When CaPdSn2 in Cmcm is calculated with PET-OMat-S (machine-learned potential), the volume is 25.5 Å³ per atom.
We ran r2SCAN-L on BaPtCdGa2 in I-4m2 and found that its calculated band gap is 0.00 eV.
We ran DFT-PBEsol on Rh6AgCu in C2/m (remark: without LO-TO splitting) and found that its highest zone-center phonon is 249 cm⁻¹.
We ran optPBE-vdW on LiTiRhSn in F-43m and found that its shear modulus (Hill average) is 57.23 GPa, its Young's modulus (Hill average) is 148.9 GPa, its elastic constant C11 is 171.1 GPa, its elastic constant C12 is 101.7 GPa and its elastic constant C44 is 79.99 GPa.
We ran DFT (r2SCAN) on BaAg2 in Cmmm and found that its density of states within about 0.4 eV of the Fermi level is 0.424 states/eV per atom, its shear modulus (Hill average) is 16.52 GPa, its Young's modulus (Hill average) is 43.11 GPa, its Poisson's ratio (Hill average) is 0.305, its longitudinal speed of sound in a polycrystal is 2.991 km/s and its transverse speed of sound in a polycrystal is 1.586 km/s.
We ran optB88-vdW on AgGe2P3 in Cc and found that its calculated band gap is 0.00 eV.
When ZnIrF6 in R-3 is calculated with DFT (r2SCAN), the lattice constant a is 4.987 Å, the lattice constant c is 13.85 Å, the density is 6.206 g/cm³ and the mean distance to the nearest neighbour is 1.963 Å.
When Fr3RbNa2BiAs in P3m1 is calculated with hybrid DFT (HSE06), the calculated band gap is 0.21 eV.
We ran PET-OMat-S (machine-learned potential) on ordered CdS0.25Se0.25Te0.5 in C2/m and found that its bulk modulus is 52 GPa.
When Cd2Pb2SSe2Te in Amm2 is calculated with r2SCAN+D3(BJ) (remark: doubtful: it includes the strain energy of another functional's geometry), the formation energy is -0.50 eV per atom.
We ran hybrid DFT (HSE06) on GaVO4 in Cmmm (fixed GaTaO4 cell) and found that its calculated band gap is 1.74 eV.
When FePtPdNi in I-4m2 is calculated with SevenNet-l3i5 (machine-learned potential), the shear modulus (Hill average) is 71.93 GPa, the Young's modulus (Hill average) is 191.9 GPa, the elastic constant C11 is 252.6 GPa, the elastic constant C12 is 159.7 GPa, the elastic constant C13 is 164.2 GPa and the elastic constant C33 is 251.4 GPa.
We ran LDA (VWN) on PuPt in Cmcm and found that its magnetic moment is 2.65 μB per atom. As measured, it has a saturation moment per atom of 0.11 μB (magnetisation).
When CaTiF5 in C2/c is calculated with DFT (r2SCAN), the volume is 14.9 Å³ per atom. Experiment gives it a volume of 14.94 Å³/atom (293 K, diffraction).
We ran DFT (LDA) on CaAuHg3 in I4mm (remark: doubtful: it includes the strain energy of another functional's geometry) and found that its formation energy is -0.38 eV per atom.
When Er2CuO4 in I4/mmm is calculated with DFT (r2SCAN), the magnetic moment is 0.84 μB per atom.